First-principles data

Zr$_3$Ta$_2$Nb$_2$N$_7$ (R3m), on the lattice of Ti3Ta2Nb2N7 by DFT (PBE) => average nearest-neighbor distance ⟨d$_{NN}$⟩ 2.161 Å, average distance from the Zr site to its 6 nearest neighbors 2.204 Å
WReS4 (R3m) by vdW-DF (remark: doubtful: it includes the strain energy of another functional's geometry) => ΔH$_f$ -0.6 eV atom⁻¹
WZ indium phosphide, +2% uniaxial strain along [0001], other dimensions held by WC => calculated direct gap E$_g$,dir 0.335 eV [experiment: InP (P63mc): band gap = 1.42 eV (nanostructure, 300 K, photoluminescence)]
Rb$_2$BiNbO$_6$ (Fm$\bar{3}$m) by r2SCAN meta-GGA => ΔH$_f$ -2.0 eV atom⁻¹